{"formula": "Mn6ZnGeC2", "sg": "P4/mmm", "xc": "PET-OMat-S (machine-learned potential)", "cell volume per atom [Å³/atom]": 11.1}
{"formula": "low cristobalite (SiO2)", "xc": "revTPSS", "cell volume per atom [Å³/atom]": 15.4, "measured": "volume = 14.11 Å³/atom (10 K, diffraction)"}
{"formula": "BaLiTeF", "sg": "No. 129", "case": "-2.4% biaxial strain in the (110) plane", "xc": "PET-MAD-S 1.6 (machine-learned potential)", "cell volume per atom [Å³/atom]": 24.0}
{"formula": "Lu4IrAuAg2", "sg": "R-3m", "xc": "MACE-MPA-0 (machine-learned potential)", "cell volume per atom [Å³/atom]": 21.3}